Simulation summary

VMnSe$_{5}$ [#11], on the lattice of NbMnSe5
functional: HSE06
calculated band gap: 0.0 eV

HfZrPtS$_{6}$ [#156]
functional: sX-LDA
calculated band gap: 0.8 eV

C2H4S2 [Pna21], +0.75% shear strain between [010] and [100]
functional: PBEsol+D3(BJ)
remark: doubtful: the cell may not be fully relaxed
calculated band gap: 2.0 eV

ordered Ba₀.₅Ca₀.₅InBi₂ [#74], on the lattice of BaCaMg2Bi4
functional: r²SCAN
calculated band gap: 0.0 eV

La$_{2}$AsN [#123], +1.2% uniaxial strain along [110]
functional: r²SCAN
remark: doubtful: the gap is so narrow that the bands may be crossed or inverted
calculated band gap: 0.0 eV

Au$_{2}$SiSe$_{3}$ [#36]
functional: HSE06
remark: doubtful: it relaxed to a cell whose proportions differ from the given one's by over 8%
calculated band gap: 2.6 eV

Sr$_{2}$BiSbO$_{6}$ [#148], on the lattice of Ca2BiSbO6
functional: B3PW91
calculated band gap: 3.9 eV

TiIrCuAl$_{5}$ [#156], +1% biaxial strain in the (0001) plane
functional: r²SCAN
calculated band gap: 0.0 eV

Ba$_{2}$MnZnO$_{2}$SeS [#156], spins alternating (0001) planes
functional: GW (G₀W₀@r2SCAN)
calculated band gap: 1.9 eV

In$_{2}$Al$_{4}$As$_{5}$P [#156], on the lattice of Ga2Al4As5P
functional: GW (G₀W₀@HSE06)
calculated band gap: 1.8 eV

FeAuSb4 [P2/m], +3% biaxial strain in the (001) plane, other dimensions held
functional: r²SCAN
calculated band gap: 0.0 eV

Ru$_{3}$NiGe$_{4}$ [#6]
functional: PBEsol
calculated band gap: 0.0 eV

Li$_{2}$Ge$_{2}$Se$_{3}$ [#12]
functional: HSE06
calculated band gap: 1.2 eV

K$_{4}$CuAgSbBi [#8], +1.5% uniaxial strain along [001]
functional: EV93
calculated band gap: 1.3 eV

Ni$_{2}$Se$_{3}$ [#63], on the lattice of Pd2Se3
functional: HSE06
calculated band gap: 1.2 eV

CaBi$_{2}$TiO$_{6}$ [#146], at 8 GPa
functional: RS-DDH
calculated band gap: 4.2 eV

WPt6Ga [P4/mmm]
functional: PBEsol
calculated band gap: 0.0 eV

PbCd$_{2}$Te$_{3}$ [#156]
functional: N12
calculated band gap: 0.9 eV

K$_{3}$NaAu$_{2}$As$_{2}$ [#6], at 4 GPa
functional: B3LYP
calculated band gap: 1.9 eV

ScKSnS$_{4}$ [#74]
functional: HSE06
calculated band gap: 1.2 eV

NbReS$_{4}$ [#160]
functional: PBEsol+DMFT
calculated band gap: 0.0 eV
measured: NbReS4 (alloy, P-6m2): optical gap = 1.03 eV (1 layer, FTIR absorption onset)

HfNb$_{3}$In$_{2}$ [#1], -1% biaxial strain in the (001) plane
functional: r²SCAN
calculated band gap: 0.0 eV

cadmium tin arsenide (CdSnAs$_{2}$) [#25]
functional: MS-PBEl
calculated band gap: 0.0 eV
measured: CdSnAs2 (chalcopyrite, I-42d): band gap = 0.26 eV

Pb$_{3}$SrTa$_{2}$O$_{9}$ [#164]
functional: PBEsol
calculated band gap: 2.6 eV